Calculated properties

v2-sregTM predicts that tetragonal V-W compound V4W3(101) [No. 139] (9.1 Å film) has an electronic density of states near the Fermi level (within about 0.2 eV) of 1.043 states/eV per atom.
PBEsol+SOC predicts that tetragonal U-Co-Al compound U2Co2Al(100) [No. 127] (3.5 Å film) has an electronic density of states near the Fermi level (within about 0.2 eV) of 2.257 states/eV per atom, a maximum site-projected spin moment of 0.571 Bohr magnetons and a maximum magnitude of the site-projected orbital moment of 0.453 Bohr magnetons.
HSE12 predicts that Cu4Zn2SnGeSe8 [Amm2] has a calculated E_g of 1.03 eV.
r2SCAN gives Zn substituting for Al (5-fold site) in Y3Ag3Al8 [C2/m] (1 in 16) an electronic density of states near the Fermi level (within about 0.4 eV) of 0.293 states/eV per atom.
HSE06 predicts that the (110) surface of Y4AgAl3 [P4/mmm] (12.6 Å film) has a vacuum work function of 3.48 eV.
HSE06+D3 gives a sheet of monoclinic ordered HfS0.5Se1.5 [No. 10] (1 layer) an average electron effective mass of 0.34 mₑ.
PBEsol predicts that MgY2HfO6 [P21/c] has a B_0 of 157 GPa.
r2SCAN gives Cl substituting for Se in NpOSe [P4/nmm] (1 in 8) a net spin magnetization integrated over the cell of 25 Bohr magnetons and a maximum site-projected spin moment of 2.929 Bohr magnetons.
PBEsol gives orthorhombic MoTi2Ge2Si4 [No. 21] a lowest q = 0 optical phonon frequency ν_opt (minus sign if imaginary) of 126.0 cm⁻¹.
vdW-DF3-opt2 gives orthorhombic ordered Cd0.6Hg0.4Se0.2Te0.8(100) [No. 44] (4.6 Å film) an E_vac − E_CBM of 4.05 eV.
WC predicts that monoclinic Ga2InAs2Sb(010) [No. 8] (8.4 Å film) (remark: doubtful: it includes the strain energy of another functional's geometry) has a specific surface energy of 0.58 J/m².
LDA predicts that the Cl_{S} defect in orthorhombic ordered GeS0.5Se0.5 [No. 31] (25% Cl) has a calculated maximum bandgap in the neighbourhood of the Fermi energy of 0.321 eV and a calculated highest occupied to lowest unoccupied eigenvalue gap of 0.000 eV. Measurements on undoped GeS0.5Se0.5 (alloy, Pnma) find a band gap of 1.38 eV (polarised absorption and photoreflectance).
PBEsol predicts that tetragonal ordered Cd0.8Hg0.2Te [No. 119] has a calculated smallest valence-to-conduction band gap at the same k-point of 0.319 eV. As measured, Cd0.8Hg0.2Te (alloy, F-43m) has a band gap of 1.05 eV (300 K, optical transmission).
r2SCAN gives orthorhombic Ag-In-Bi compound Ag2In3Bi(110) [No. 42] (9.9 Å film) a vacuum work function of 4.03 eV.
SG4 gives the (10-10) surface of Ag2V3S6Te [P-62m] (14.1 Å film) an electronic density of states near the Fermi level (within about 0.2 eV) of 0.329 states/eV per atom.
HISS gives tetragonal Pt-Pd compound Pt2Pd3 [No. 139] an electronic density of states near the Fermi level (within about 0.4 eV) of 1.129 states/eV per atom.